DFT results

## tetragonal ZrTaSb [I4/mmm]
r²SCAN results
average interband ε2 from 800 to 2500 nm: 29.8
mean absorption cross section per unit volume of a small sphere in water at wavelengths from 700 to 1350 nm: 5.1 μm² per μm³
mean absorption cross section per unit volume of a small sphere in water at wavelengths from 400 to 700 nm: 15.0 μm² per μm³

## (011) monoclinic RbNa₂NbO₄ surface [P2₁/m]
r²SCAN results
remark: perhaps lowered by a distortion
surface formation energy: 0.35 J m-2

## hexagonal Ba₂Ni₂I [P6̄m2]
r²SCAN results
remark: the magnetic order is undecided
highest magnetic moment on any atom: 0.42 Bohr magnetons
magnetization: 0.04 T
magnitude of the spin polarization at the Fermi level: 26 %
energy of the lowest non-ferromagnetic order relative to the ferromagnetic state: 0.0 meV per magnetic atom

## orthorhombic RaNb₂O₆ [C222₁]
r²SCAN results
E_f: -3.09 eV per atom

## (110) monoclinic ZnZrNb₂O₈ surface [P2]
r2SCAN+rVV10 results
surface formation energy: 1.60 J m-2

## tetragonal Ta₅W₃ [P4/mmm]
r2SCAN+rVV10 results
modulus of elasticity in shear: 68 GPa
Young's modulus of elasticity: 187 GPa

## cubic NaSn₃ [Pm3̄m]
r²SCAN results
bulk modulus: 43 GPa

## tetragonal Ag₂CuSbSe₄ [I4̄]
r²SCAN results
volumetric mass density: 5.77 g/cm³
ΔE vs. competing phases: 14 meV atom⁻¹
cohesive energy (E_coh): 2.97 eV per atom

## orthorhombic ZnGaSnSb₃ [Imm2]
r2SCAN+rVV10 results
daylight transmittance at a film thickness of 10 nm: 32 %
localised surface plasmon Q factor (−ε1/ε2) for 1550 nm light: 0.00
reflectance (1550 nm): 41 %
polarization-dependent reflectance difference (1550 nm): 2 points

## monoclinic Zn₃SeS₂ [Cc]
r2SCAN+rVV10 results
modulus of elasticity in shear: 33 GPa
Young's modulus of elasticity: 87 GPa

## Al2CS [P-3m1]
r²SCAN results
modulus of elasticity in shear: 28 GPa
Young's modulus of elasticity: 70 GPa

## BaSr2Ag4 [Immm], (107) surface
r²SCAN results
surface formation energy: 0.54 J m-2

## (311) spinel magnesium cobaltite surface, ISPIN = 1
r²SCAN results
remark: may be polar
surface formation energy: 2.30 J m-2

## corundum-type Mg₄Ta₂O₉
Boltzmann equation in r2SCAN results
fractional contribution of intermode tunnelling to κph at T = 300 K from the phonon Boltzmann equation in r2SCAN: 6.70 %
max-to-min anisotropy ratio of the phonon thermal conductivity at 300 K from r²SCAN BTE calculations: 1.13
lowest directional κL at 300 K (r2SCAN, phonon BTE): 7.50 W/m-K
average phonon linewidth-to-frequency ratio at 300 K from the Boltzmann transport equation with r2SCAN: 1.62 %
Tr(κL)/3 (r2SCAN, T = 300 K): 7.83 W/m-K

## tetragonal Ca₂Pd₃Bi₄ [I4/mmm]
r²SCAN results
volumetric mass density: 8.94 g/cm³
ΔE vs. competing phases: 32 meV atom⁻¹
cohesive energy (E_coh): 3.43 eV per atom
D(EF): 0.42 per eV per atom

## hexagonal Sc₃Co₂In₄ [P6̄]
r2SCAN+rVV10 results
remark: the magnetic order is undecided
net magnetic moment μ: 0.07 μB per atom

## orthorhombic ScMoSi [Pnma]
r²SCAN results
theoretical energy band gap: 0.00 eV

## cubic SrCu₃Ge₄O₁₂ [Im3̄]
r2SCAN+U results
average volume per atom: 9.6 Å³/atom

## orthorhombic Sr₂ZnS₃ [Pnma]
r²SCAN results
bulk modulus: 52 GPa

## orthorhombic Ca₅Bi₆O₈Cl₁₂ [Immm]
r²SCAN results
phonon thermal conductivity κph in the direction where it is highest, from the Boltzmann equation with r2SCAN at 300 K: 1.92 W/m-K

## rhombohedral MgZr(BO₃)₂ [R3̄]
HSE06 results
HSE06 BTE lattice thermal conductivity κL in the best-conducting direction at 300 K: 9.55 W/m-K

## TmAuGe [P63mc]
r²SCAN results
remark: 4f moments left out
net magnetic moment μ: 0.00 μB per atom

## Ti2GeO5 [Pmmn]
HSE06 results
theoretical energy band gap: 3.51 eV

## tetragonal Co₄Pd₃ [I4/mmm]
r²SCAN results
net magnetic moment μ: 1.24 μB per atom

## tetragonal CuCd₂AlTe₄ [I4̄2m]
HSE06+D3 results
net magnetic moment μ: 0.00 μB per atom

## Mg2GeO4 [Pnma]
Boltzmann equation in r2SCAN+U results
wave-like tunneling fraction of the lattice thermal conductivity at 300 K from the Boltzmann transport equation with r2SCAN+U: 5.32 %
r2SCAN+U Boltzmann-transport phonon thermal conductivity anisotropy factor (highest/lowest direction) at T = 300 K: 1.85
lowest directional κL at 300 K (r2SCAN+U, phonon BTE): 5.31 W/m-K
r2SCAN+U BTE mode-averaged phonon linewidth normalized by frequency at 300 K: 1.55 %
average κ_lat (r2SCAN+U, 300 K): 8.06 W/m-K

## Y3As2Se [Immm]
r²SCAN results
average volume per atom: 24.4 Å³/atom

## Cu3Sn [P63/mmc]
r²SCAN results
modulus of elasticity in shear: 45 GPa
Young's modulus of elasticity: 119 GPa
measured: Cu3Sn (Pmmn): shear modulus = 46.7 GPa (ultrasonic pulse-echo); Cu3Sn (phase not stated): Young's modulus = 133 GPa (296 K)

## Cs2(O2)Br [C2/m]
rev-vdW-DF2 results
average volume per atom: 33.1 Å³/atom

## (100) Heusler Co₂MnGa surface [Fm3̄m]
r²SCAN results
surface formation energy: 2.04 J m-2

## orthorhombic gold sesquioxide [Fdd2], ISPIN = 1
r2SCAN0 results
theoretical minimum vertical gap between the valence and conduction bands: 3.97 eV
volumetric mass density: 11.36 g/cm³
measured: Au2O3 (Fdd2): density = 11.33 g/cm³

## orthorhombic Pd₂Al [Pnma]
r²SCAN results
Ep,mid/Ep,max of the three principal plasma energies: 0.89
flat-surface solar absorptance: 35 %
daylight transmittance at a film thickness of 200 nm: 0.00 %
localised surface plasmon Q factor (−ε1/ε2) for 555 nm light: 0.61
reflectance (555 nm): 62 %
polarization-dependent reflectance difference (555 nm): 7 points